Simulation summary

Formula & Space group & Case & Functional & Computed E$_{gap}$ [eV] & expt. \\
\hline
orthorhombic Mn$_{3}$PtNi$_{2}$ & Pmma & - & rev-vdW-DF2 & 0.00 & - \\
Cs2GeClBr5 & I4mm & - & TASK & 2.10 & - \\
SrGaSiH & P3m1 & -2.4% biaxial strain in the (10-10) plane & GW (G0W0@HSE06) & 0.98 & - \\
Sc3TiSn2N2 & P3m1 & -0.8% biaxial strain in the (0001) plane & r²SCAN+D3(BJ)-ATM & 0.00 & - \\
LiNbO3-type lithium tantalate & - & - & LAK & 4.54 & optical gap = 4.64 eV (single crystal, optical absorption) \\
tetragonal Ba$_{5}$Sb$_{2}$OSe & P4/mmm & - & r²SCAN0 & 1.95 & - \\
tetragonal NbZrTi$_{2}$O$_{8}$ & P422 & - & r2SCAN meta-GGA & 0.21 & - \\
CrN2 & P63/mmc & - & B3LYP & 1.16 & - \\
L12 Pt$_{3}$Ge & Pm$\bar{3}$m & - & HSE06 hybrid DFT & 0.00 & - \\
spinel cadmium indate & Fd$\bar{3}$m & at 8 GPa & DD-r²SCANH & 3.45 & - \\
tetragonal Ge$_{2}$Sn$_{3}$ZnO$_{6}$ & P4mm & at 2 GPa & evGW@r²SCAN & 1.01 & - \\
trigonal Nb$_{3}$Si$_{5}$C$_{8}$ & P3m1 & uniaxial [1$\bar{1}$00] strain of +1.2% & WC & 0.00 & - \\
rhombohedral BaSrSeTe & R3m & - & HSE06 hybrid DFT & 2.46 & - \\
cubic CrIr$_{3}$ & Pm$\bar{3}$m & uniaxial [111] strain of +0.75% & DFT-LDA & 0.00 & - \\
rhombohedral Al$_{8}$As$_{3}$Sb$_{5}$ & R3m & - & vdW-DF2 & 0.64 & - \\
orthorhombic CrTe$_{5}$ & Cmcm & - & r2SCAN meta-GGA & 0.00 & - \\
triclinic C$_{10}$H$_{8}$BI$_{2}$N$_{2}$ & P$\bar{1}$ & - & rVV10 & 0.00 & - \\
vacancy-ordered double perovskite rubidium hexabromopalladate & Fm$\bar{3}$m & - & HSE06+D3(BJ) & 1.34 & - \\
Al4Ni3Ag & P-4m2 & - & DFT (PBEsol) & 0.00 & - \\
cubic Zr$_{3}$TiO$_{8}$ & P$\bar{4}$3m & - & DD-r²SCANH & 5.58 & - \\
tetragonal Nb$_{4}$Fe$_{5}$Ge & P4/mmm & - & DFT (PBEsol) & 0.00 & - \\
trigonal ZrSiC$_{2}$ & P3m1 & - & HSE06@PBE & 0.92 & - \\
tetragonal CaInAlSe$_{4}$ & I$\bar{4}$ & - & HSE06 hybrid DFT & 3.28 & - \\
tetragonal WCuNi$_{6}$ & P4/mmm & - & HSE06 hybrid DFT & 0.00 & - \\
tetragonal IrPd$_{2}$ & I4/mmm & constrained to the CoPd$_{2}$ lattice & r²SCAN+SOC & 0.00 & - \\
rhombohedral Hf$_{3}$Nb$_{4}$N$_{7}$ & R$\bar{3}$m & at 6 GPa & DFT (PBEsol) & 0.00 & - \\
Ba4SnGeBi4 & Cm & - & r2SCAN meta-GGA & 0.00 & - \\
CoPS & Pca21 & - & PBEsol+DMFT & 1.24 & CoPS (pyrite-type derivative, tetragonal): band gap = 0.4 eV (298 K) \\
Zn3STe2 & P3m1 & +1% uniaxial strain along [1-100], other dimensions held & HSEsol & 1.07 & - \\
monoclinic Li$_{9}$Zn$_{2}$ & C2/m & - & DFT (PBEsol) & 0.00 & - \\
CaCoPdGe2 & I-4m2 & - & DFT (PBEsol) & 0.00 & - \\
trigonal BaSr$_{2}$RuSb$_{2}$O$_{6}$ & P3m1 & - & DFT (PBEsol) & 0.00 & - \\